DFT results

LiHgSBr in P3m1 was studied in PET-OMat-S (machine-learned potential), where its single-crystal elastic constant C44 equals 6.98 GPa, its Voigt-Reuss-Hill Poisson ratio ν_VRH equals 0.351, its longitudinal wave speed cL in a polycrystal equals 2.991 km/s, its transverse elastic wave velocity in the polycrystal equals 1.434 km/s and its elastic Debye temperature θD equals 160.3 K.
Within HSE06 hybrid DFT, ZnAu2Sn in Fm-3m (remark: without LO-TO splitting) is found to have an ω_max(Γ) of 96 1/cm.
Mg₃O₅Zn₂ in C2/m, monoclinic was studied in r2SCAN meta-GGA, where its E_form equals -2.40 eV per atom.
Within DFT (PBEsol), AlInPSb in P222₁, orthorhombic (remark: doubtful: the gap is so narrow that the bands may be inverted) is found to have a me* of 0.07 mₑ.
GaLa₂Si₂ in P4/mbm, tetragonal was studied in PET-OMat-S (machine-learned potential), where its E_form equals -0.65 eV per atom.
NP₃Sr₄ in Cm, monoclinic was studied in r2SCAN+SOC, where its DOS near EF (about ±0.4 eV) equals 0.453 states/eV per atom.
NiCuZnAl in F-43m was studied in r2SCAN+rVV10, where its DOS near EF (about ±0.2 eV) equals 0.316 states/eV per atom and its avg. Fermi velocity vF equals 9.585 10⁵ m/s.
AsNb₈P₇ in Cmm2, orthorhombic (P = 12 GPa) was studied in DFT (PBEsol), where its cell volume per atom equals 14.9 Å³/atom.
Within r2SCAN meta-GGA, F₆Li₂MoNa in R-3, rhombohedral ([0001] axis strained by +3%, remaining dimensions unchanged) is found to have a lowest optical-branch frequency at the BZ center (negative for an imaginary mode) of 106.5 1/cm.
Within PET-OMat-S (machine-learned potential), AgCu₂Mg₃ in P-3m1, trigonal is found to have a bulk modulus B of 66 GPa.
Within SevenNet-0 (machine-learned potential), RuSn2 in I4/mcm is found to have a cell volume per atom of 20.2 Å³/atom. In the lab, it shows a volume of 19.37 Å³/atom (diffraction).
Within WC, Cd₃O₄Zn in I4/mmm, tetragonal is found to have a DOS near EF (about ±0.2 eV) of 0.112 states/eV per atom.
Within LDA (VWN)+SOC, Pt3Al in Pm-3m (-2.25% uniaxial strain along [111]) is found to have a theoretical electronic band gap of 0.00 eV.
Within MACE-MPA-0 (machine-learned potential), Ru₂Si in Fm-3m, cubic is found to have an E_form of -0.10 eV per atom.
Ba₂PbS₄Sr in P2/m, monoclinic was studied in RS-DDH+SOC, where its theoretical electronic band gap equals 3.12 eV.
CaFe₄Ge₄Sr in Cmmm, orthorhombic was studied in optB88-vdW, where its DOS near EF (about ±0.2 eV) equals 1.047 states/eV per atom, its spin polarization ratio near the Fermi energy equals -32.32 % and its largest local magnetic moment (spin contribution) equals 1.727 μB.
AsGa₄P₃ in Pmm2, orthorhombic was studied in PET-OMat-S (machine-learned potential), where its cell volume per atom equals 21.6 Å³/atom.
Within r2SCAN meta-GGA, thortveitite-type scandium pyrogermanate in C2/m, monoclinic (-3% equibiaxial strain in (100)) is found to have a lowest optical-branch frequency at the BZ center (negative for an imaginary mode) of -29.10 1/cm, an average high-frequency dielectric constant of 3.607 and a n_avg (long-wavelength limit, mean over directions) of 1.899. Measurements on unstrained Sc2Ge2O7 (C2/m) find a refractive index of 1.847.
Hf2CoN in Cmcm (-1.6% uniaxial strain along [010]) was studied in r2SCAN meta-GGA, where its unit-cell parameter a equals 3.142 Å, its cell length b equals 15.54 Å, its unit-cell parameter c equals 4.490 Å, its crystallographic density Dx equals 13.03 g/cm^3, its average distance from each atom to its closest neighbor equals 2.304 Å and its minimum first-shell distance around Co equals 2.473 Å.
2H-niobium disulfide in P6₃/mmc, hexagonal ((0001) plane strained biaxially by +2.4%, remaining dimensions unchanged) was studied in BEEF-vdW (remark: without LO-TO splitting), where its ω_max(Γ) equals 365 1/cm. In experiments on unstrained NbS2 (3-layer polytype, R3m), the highest zone-centre phonon is 450 cm⁻¹ (Raman spectroscopy).
NaHClBr in Cm (-0.75% biaxial strain in the (100) plane) was studied in r2SCAN+D3(BJ), where its theoretical direct band gap equals 5.349 eV.
Within DFT (PBEsol), HfAgZn4 in P4/mmm is found to have a cell volume per atom of 15.4 Å³/atom.
Cu2CdSiS2Se2 in C2 was studied in DFT (PBEsol), where its me* equals 0.11 mₑ.
PdRhSc₂ in P4/mmm, tetragonal was studied in r2SCAN meta-GGA, where its in-plane ρ0 × λ (⊥ c) equals 13.82 10⁻¹⁶ Ω m² and its ρλ figure of merit for c-axis transport equals 7.917 10⁻¹⁶ Ω m².
Ga₂PdS₄ in C2/m, monoclinic (using the FeGa₂S₄ cell parameters) was studied in HSE06 hybrid DFT, where its DOS near EF (about ±0.2 eV) equals 0.380 states/eV per atom.
Within PET-OMat-S (machine-learned potential), Be₂S₃Se₂TeZn₄ in Cm, monoclinic is found to have an E_form of -0.71 eV per atom.
InAl3P3Sb in Pmm2 (+3% biaxial strain in the (001) plane, other dimensions held) was studied in DD-PBE0, where its theoretical direct band gap equals 1.528 eV.
Within SevenNet-l3i5 (machine-learned potential), Ag2W3Mo3O16 in C2 is found to have a Voigt–Reuss–Hill shear modulus of 42.68 GPa, an E_VRH of 116.0 GPa, a Voigt-Reuss-Hill Poisson ratio ν_VRH of 0.358, a longitudinal wave speed cL in a polycrystal of 5.195 km/s, a transverse elastic wave velocity in the polycrystal of 2.441 km/s and an elastic Debye temperature θD of 350.9 K.
Within DFT (PBEsol), CSiZr₃ in Pm-3m, cubic is found to have a DOS near EF (about ±0.2 eV) of 0.766 states/eV per atom, a Voigt–Reuss–Hill shear modulus of 32.70 GPa, an E_VRH of 91.49 GPa, a single-crystal elastic constant C11 of 220.3 GPa, a single-crystal elastic constant C12 of 116.4 GPa and a single-crystal elastic constant C44 of 23.77 GPa.
Within r2SCAN+rVV10, NiPt₃Ti in Cm, monoclinic is found to have a cell volume per atom of 14.2 Å³/atom.
Within DFT (PBEsol), CoCu₂S₄Si in Pc, monoclinic (remark: not the ground state) is found to have a Voigt–Reuss–Hill shear modulus of 37.47 GPa, an E_VRH of 99.09 GPa, a largest local magnetic moment (spin contribution) of 1.988 μB, a Voigt-Reuss-Hill Poisson ratio ν_VRH of 0.322, a longitudinal wave speed cL in a polycrystal of 5.839 km/s and a transverse elastic wave velocity in the polycrystal of 2.991 km/s.
Within HSE06 hybrid DFT, Cd₃CuPt₄ in I4/mmm, tetragonal is found to have a lowest optical-branch frequency at the BZ center (negative for an imaginary mode) of 72.73 1/cm.